DFT results

When HgZn2PAs in P4mm is calculated with PET-OMat-S (machine-learned potential), the average volume per atom is 22.4 Å^3/atom.

We ran PET-OMAD-S (machine-learned potential) on PtPdIn2 in C2/m, monoclinic and found that its average volume per atom is 17.8 Å^3/atom.

We ran PBE on RhPt in R-3m and found that its average volume per atom is 14.8 Å^3/atom.

When InGa2AlO6 in Cm (-1% biaxial strain in the (010) plane) is calculated with MACE-MPA-0 (machine-learned potential), the average volume per atom is 11.4 Å^3/atom.

When tausonite (STO) (+0.5% uniaxial deformation along [001]) is calculated with rigid-ion Morse (force field), the average volume per atom is 12.1 Å^3/atom. Measurements on unstrained SrTiO3 (Pm-3m) find a volume of 11.91 Å³/atom (diffraction).

We ran PET-OMAD-S (machine-learned potential) on Ru2IrNiSi8 in R3m, rhombohedral and found that its average volume per atom is 14.4 Å^3/atom.

When AgVTe3O12 in P2, monoclinic is calculated with PBE+U, the average volume per atom is 13.6 Å^3/atom.

We ran rigid-ion Morse (force field) on MgZn2O3 in Imm2, orthorhombic (-2% uniaxial deformation along [010]) and found that its average volume per atom is 11.7 Å^3/atom.

When SnGeSi in P3m1, trigonal is calculated with PBE, the average volume per atom is 26.9 Å^3/atom.

When SnMoO5 in P2_1/m, monoclinic is calculated with rev-vdW-DF2, the average volume per atom is 12.7 Å^3/atom.

We ran PET-OMat-S (machine-learned potential) on TaNbO5 in C2/m, monoclinic (+1% uniaxial deformation along [010]) and found that its average volume per atom is 14.4 Å^3/atom.

We ran optB86b-vdW on TiAl in P-6m2 and found that its average volume per atom is 16.4 Å^3/atom.